formula; space group; system; method; remark; result; experiment
Rb3ZnCl5; I4/mcm; -; PET-OMat-S (machine-learned potential); -; energy of formation -1.89 eV per atom; -
mercurous bromide; I4_1/amd; -; PBE+D3(BJ); doubtful; volume 30.2 Å³ per atom; HgBr (I4/mmm): volume = 30.00 Å³/atom (diffraction)
Ge3Si3N8; P-6; -1% uniaxial strain along [0001]; DFT (PBE); -; mean transverse strain 0.196 %; -
SbTe4; P4/mcc; +2.4% biaxial strain in the (001) plane, other dimensions held; PET-OMat-S (machine-learned potential); -; "energy relative to the unstrained cell 7.369 meV/atom; mean in-plane stress, positive in tension 1.158 GPa"; -
gallium phosphide; R-3m; +1.2% biaxial strain in the (0001) plane; MACE-MPA-0 (machine-learned potential); -; volume 21.0 Å³ per atom; unstrained GaP (F-43m): volume = 20.24 Å³/atom (diffraction)
CsLuZr2O6; Amm2; at 1.5 GPa; B3LYP; -; computed band gap 5.55 eV; -
Bi2Sb4Se2Te7; Cm; +1.5% biaxial strain in the (100) plane; PBE+D3(BJ); -; "longest distance from Sb to its first shell of neighbours 3.220 Å; strain normal to the (100) plane -0.678 %"; -
Sn3S4Se2; Cm; -1.5% biaxial strain in the (001) plane; HSE06@PBE; -; computed band gap 1.50 eV; -
Pt4Pb7Sb; R3; -; WC; -; volume 25.7 Å³ per atom; -
CdHg4S5; R3m; -; Stillinger-Weber (force field); -; "shear modulus (Hill average) 27.19 GPa; Young's modulus (Hill average) 71.86 GPa; elastic constant C11 106.6 GPa; elastic constant C12 48.60 GPa; elastic constant C13 45.55 GPa; elastic constant C33 110.8 GPa"; -
Na2Li3F5; I4/mmm; -1.5% biaxial strain in the (001) plane; PW91; -; computed smallest direct gap 7.267 eV; -
scandium aluminate; C2/c; at 4 GPa; TPSS; -; mean electron mass 2.17 electron masses; -
marcasite-type RuSb2; Pnnm; +2% biaxial strain in the (001) plane; rev-vdW-DF2; -; "energy relative to the unstrained cell 15.31 meV/atom; mean in-plane stress, positive in tension 5.281 GPa"; -
TiGe2O6; C2; +3% uniaxial strain along [001]; optB88-vdW; doubtful; hole mass (harmonic mean over directions) 4.726 m_e; -
Cu6InBi; Pmm2; +3.6% biaxial strain in the (001) plane; PBE+SOC; -; computed band gap 0.00 eV; -
Hf4PtS8TeSe; -; 2D form, +0.75% biaxial strain in its plane; HSE06@PBE; doubtful: the k-points may have missed a band edge, or a crossing of bands; computed band gap 0.74 eV; -
CeIr5; P6/mmm; at 5 GPa; DFT (PBEsol); -; volume 16.8 Å³ per atom; CeIr5 (P6/mmm) at ambient pressure: volume = 17.43 Å³/atom (diffraction)
W2Fe4ZnSn; R-3m; spins alternating (10-10) planes; DFT (PBE); -; "density 12.03 g/cm³; mean distance to the nearest neighbour 2.518 Å"; -
K2PdC2; P-3m1; -; DFT (PBEsol); -; volume 23.5 Å³ per atom; -
SrZrSi2; Amm2; +1% biaxial strain in the (001) plane; DFT (PBEsol); -; "density of states at the Fermi level 0.536 states/eV per atom; mean Fermi velocity 3.855 10⁵ m/s; energy relative to the unstrained cell 2.139 meV/atom; mean in-plane stress, positive in tension 1.546 GPa"; -
LaBiAl2O6; P-3m1; -; r2SCAN meta-GGA; -; energy of formation -2.68 eV per atom; -
VNbS4; -; 2D form, -2% uniaxial strain along a shortest lattice vector; WC; -; net moment 0.23 μB per atom; -
Zr2Se3S; -; sheet, -1.5% biaxial strain in its plane; DFT (PBEsol); -; ionization potential 5.51 eV; -
SiGe; P3m1; -; GFN1-xTB (tight binding); -; "shear modulus (Hill average) 37.18 GPa; Young's modulus (Hill average) 95.92 GPa; elastic constant C11 131.4 GPa; elastic constant C12 54.22 GPa; elastic constant C13 43.06 GPa"; -